C6H3Cl2NO2 in #11, 4 GPa by GW (G0W0 from r2SCAN) -> calculated minimum direct band gap 4.606 eV
LaBi2O4Cl in #123, +1% equibiaxial strain in (001) by HISS -> calculated minimum direct band gap 3.115 eV, directionally averaged hole effective mass (harmonic mean) 0.933 m0, median energy of optical transitions 7.985 eV [experiment: unstrained LaBi2O4Cl (P21/c): band gap 2.79 eV (powder, optical absorption edge)]
GaSb in P42/mnm by DFT (PBEsol) (remark: doubtful: the gap is so narrow that the bands may be crossed or inverted) -> calculated minimum direct band gap 0.063 eV [experiment: GaSb (ZnS type, F-43m): band gap 0.7 eV (298 K)]
BaZrO3 in I4/mcm by AM05 -> calculated minimum direct band gap 3.111 eV [experiment: BaZrO3 (cubic perovskite, Pm-3m): smallest direct gap 4.89 eV (UV-visible transmittance)]
CdZn3O4 in #115 by HSE06 hybrid DFT -> calculated minimum direct band gap 1.817 eV, directionally averaged hole effective mass (harmonic mean) 0.588 m0 [experiment: CdZn3O4 (alloy, P63mc): band gap 2.46 eV (film, near-band-edge luminescence)]
orthorhombic yttrium orthoaluminate by HSE06 hybrid DFT -> calculated minimum direct band gap 7.372 eV
CaPb2SnTe3S in #6 by SCAN -> calculated minimum direct band gap 0.938 eV
Hg2TeS in #1, uniaxial strain ε = +3.6% along [100] by evGW0@r2SCAN -> calculated minimum direct band gap 1.584 eV
In2AlGa2P4As in #8, uniaxial strain ε = -2.4% along [100] by vdW-DF2 -> calculated minimum direct band gap 1.000 eV
Fr2NaLiS2 in #115 by SOGGA11-X -> calculated minimum direct band gap 5.004 eV
SiF4 in C2/c, +2% biaxial strain in the (001) plane, other dimensions held by DD-r2SCANH -> calculated minimum direct band gap 15.57 eV
Ga2P2SnO8 in #147 by DFT-LDA -> calculated minimum direct band gap 3.712 eV
C3H12TlN in #160, 3 GPa by DFT-LDA -> calculated minimum direct band gap 4.560 eV
C2H7N3O2 in #2 by DD-r2SCANH -> calculated minimum direct band gap 7.131 eV
Cu2ZnGeSTe3 in #8, +1.2% equibiaxial strain in (001) by HSE06 hybrid DFT (remark: doubtful) -> calculated minimum direct band gap 0.645 eV
Sn4S6SeTe in #160, +1.8% [11-20]/[0001] shear strain by WC -> calculated minimum direct band gap 0.313 eV
AgHg2GaSe2S2 in #1 by DFT (PBEsol) (remark: doubtful: the gap is so narrow that the bands may be crossed or inverted) -> calculated minimum direct band gap 0.044 eV
potassium hexafluorogallate in #87 by r2SCAN0 -> calculated minimum direct band gap 9.627 eV
tetragonal thallium indium diselenide in #140 by r2SCAN meta-GGA -> calculated minimum direct band gap 1.042 eV [experiment: smallest direct gap 1.36 eV (TlSe type, single crystal, forbidden direct transition fit, optical absorption)]
weberite-type La3NbO7 in #62, +2.4% equibiaxial strain in (100) by HISS -> calculated minimum direct band gap 5.235 eV
C4H12F4O2Te2Ge2 in #2, 4.5 GPa by rVV10 -> calculated minimum direct band gap 3.166 eV
SrPb2SnTe3S in #6, lattice parameters set to CaPb2SnTe3S values by HSE06 hybrid DFT -> calculated minimum direct band gap 1.150 eV, directionally averaged hole effective mass (harmonic mean) 0.134 m0
zirconium germanate in #141 by DFT (PBEsol) -> calculated minimum direct band gap 4.275 eV
InAl2As2Sb in Cm by HSE06 hybrid DFT -> calculated minimum direct band gap 1.516 eV, directionally averaged hole effective mass (harmonic mean) 0.191 m0